Simulation summary

strontium dihydride (space group #225) was studied in SCAN, where its calculated min. direct gap equals 3.260 eV.

Within SCAN, TiSiC2 (space group #156) is found to have a calculated energy gap of 0.00 eV.

Within PBEsol, RuVO4 (space group #65) is found to have a density ρ of 6.044 g/cm³, a mean nearest-neighbor separation of 1.901 Å, an a of 6.519 Å, a unit-cell parameter b of 6.620 Å, a unit cell dimension c of 2.750 Å and a mean Ru-site bond distance (CN = 6) of 1.972 Å.

In2SeS (space group R3m) was studied in PBE+D3(BJ), where its mean atomic volume equals 27.7 A^3/atom.

Within LDA, chalcopyrite-type CuPN2 is found to have a mean atomic volume of 9.3 A^3/atom.

rock-salt titanium(IV) carbide ((001) plane strained biaxially by +0.75%) was studied in PET-OMat-S (machine-learned potential), where its mean atomic volume equals 10.3 A^3/atom. When unstrained TiC (Fm-3m) is measured, the volume is 10.13 Å³/atom (diffraction).

Na3In (space group #139) (under an applied pressure of 4 GPa) was studied in r2SCAN, where its DOS near EF (about ±0.2 eV) equals 0.451 states/eV per atom and its Fermi-surface average of vF equals 6.456 10⁵ m/s.

Within PBEsol, NaCl-type stannous selenide is found to have an a of 5.942 Å, a density ρ of 6.259 g/cm³ and a mean nearest-neighbor separation of 2.971 Å. When it is measured, a = 6.02 Å (halite, 298 K). When SnSe (orthorhombic, Pnma) is measured, the density is 6.18 g/cm³.

Within LDA, SnPtS4 (space group P2/m) (-1% biaxial strain in the (001) plane) is found to have a calculated min. direct gap of 0.903 eV.

DyNbS4 (space group I-4m2) (at 3 GPa) was studied in PBEsol, where its a equals 4.977 Å, its unit cell dimension c equals 10.60 Å, its density ρ equals 4.852 g/cm³, its mean nearest-neighbor separation equals 2.441 Å, its shortest Dy–X distance (X in the first shell) equals 2.502 Å and its distance from Dy to its farthest first-shell neighbor equals 2.658 Å.

Bi4PO4Br (space group C2/m) was studied in HSE06, where its calculated min. direct gap equals 0.857 eV.

lead zirconate titanate 50/50 (space group #107) ((001) plane strained biaxially by -0.75%) was studied in WC, where its calculated energy gap equals 2.15 eV.